Simulation summary

Bi2NiCs2 (Cmcm, No. 63)
functional: GGA-PBE
magnetization M: 0.0 μB per atom

FeMnCaAs2 (I-4m2, No. 119)
functional: GGA-PBEsol
magnetization M: 0.5 μB per atom

Co5Fe (P-3m1, No. 164)
functional: GGA-PBEsol
magnetization M: 1.8 μB per atom

Fe3O4 (F-43m, No. 216)
functional: GGA-PBE
magnetization M: 1.3 μB per atom
experiment: Fe3O4 (magnetite, Fd-3m): saturation moment per atom = 0.586 μB (0 K)

Co2K2B2O7 (P-31c, No. 163)
functional: PBE+U
magnetization M: 0.0 μB per atom

VO2(R)
functional: rev-vdW-DF2
magnetization M: 0.3 μB per atom

Al2Ni3Lu (P6/mmm, No. 191)
functional: GGA-PBE
magnetization M: 0.0 μB per atom

AuMn (Pm-3m, No. 221)
functional: vdW-DF
magnetization M: 0.0 μB per atom

Fe4MnB2P (I4/mcm, No. 140), biaxially strained by -4.5% in the (100) plane
functional: MS2
magnetization M: 1.1 μB per atom
experiment: unstrained Fe4MnB2P (alloy, tetragonal Cr5B3 type, I4/mcm): saturation moment per atom = 0.9387 μB (5 K, SQUID magnetometry)

Cr4Nb2Si5 (Ibam)
functional: GGA-PBE
magnetization M: 0.1 μB per atom

Co2Cu2AsSb (P4mm, No. 99), +1.5% strain applied along the [110] axis
functional: GGA-PBE
magnetization M: 0.1 μB per atom

CsCl-type CoFe
functional: GGA-PBE
magnetization M: 2.3 μB per atom
experiment: saturation moment per atom = 2.4 μB (nearly complete atomic order)

NiVRbO6 (Imma, No. 74)
functional: r²SCAN
magnetization M: 0.1 μB per atom

Ni3PtCo3Fe (P-4m2, No. 115)
functional: GGA-PBE
magnetization M: 1.3 μB per atom

TiSi3C3Sn (P3m1, No. 156)
functional: LDA
magnetization M: 0.0 μB per atom

Ni5Co5ZrCa (Cmm2, No. 35)
functional: GGA-PBE
magnetization M: 0.7 μB per atom

CoRh (P-3m1, No. 164), +1% strain applied along the [11-20] axis
functional: GGA-PBE
magnetization M: 0.0 μB per atom

Mn3Fe4Co (C2/m)
functional: GGA-PBEsol
magnetization M: 1.7 μB per atom

Bi2Co2Cu3Ag (R3m, No. 160)
functional: GGA-PBEsol
magnetization M: 0.2 μB per atom

RuIrCo2 (C2/m), +1.6% uniaxial strain along [010]
functional: GGA-PBEsol
magnetization M: 0.7 μB per atom

Ni3SrO4 (R-3c, No. 167)
functional: PBE+U
magnetization M: 0.0 μB per atom

V2YNa3O8 (P-3m1, No. 164)
functional: r²SCAN
magnetization M: 0.0 μB per atom

Mn2Fe2PtNi5 (P4mm), +1% uniaxial strain along [001]
functional: r2SCAN+rVV10
magnetization M: 1.8 μB per atom

TiBiFe2O6 (R3), -0.8% uniaxial strain along [0001]
functional: GGA-PBEsol
magnetization M: 0.0 μB per atom